According to PET-MAD-S 1.6+D3(BJ) (machine-learned potential), CsK₂Cl₃ (P3̄m1, no. 164) has a volume of 34 Å^3/atom. According to r²SCAN, Sn₃Si₅GeC₃ (Cm, no. 8) (biaxial ε∥ = +1.5%, (001) plane) has a lowest optical phonon frequency at Γ (imaginary shown as negative) of 102.8 cm-1. At the PBEsol level, CaPbSe₂ (R3̄m, no. 166) shows a ΘD (elastic) of 242.8 K. At the LDA level, 3C-barium ruthenium trioxide (remark: without LO-TO splitting) shows a top zone-centre optical mode of 554 cm-1. When BaRuO3 (9-layer polytype, R-3m) is measured, the highest zone-centre phonon is 625 cm⁻¹ (single crystal, 300 K, Raman scattering). At the HSE06+BSE level, ordered BCl₀.₅Br₂.₅ (Pm, no. 6) (at 8 gigapascals) shows a binding energy Eb of the lowest-energy direct exciton of 0.902 eV and an index of refraction at 589 nm (excitons included) of 2.251. At the PBEsol level, CdBiS₂Br (C2/m, no. 12) shows a largest normal-mode wavenumber at the simulation cell's Brillouin-zone center of 303.0 cm-1. According to r²SCAN, ThSi2-type yttrium disilicide (biaxial ε∥ = +0.5%, (001) plane) has a strain component in the direction normal to (001) of -0.707 %. At the r²SCAN level, Al₄SbAsBi₂ (I4̄, no. 82) (remark: without LO-TO splitting) shows a top zone-centre optical mode of 344 cm-1.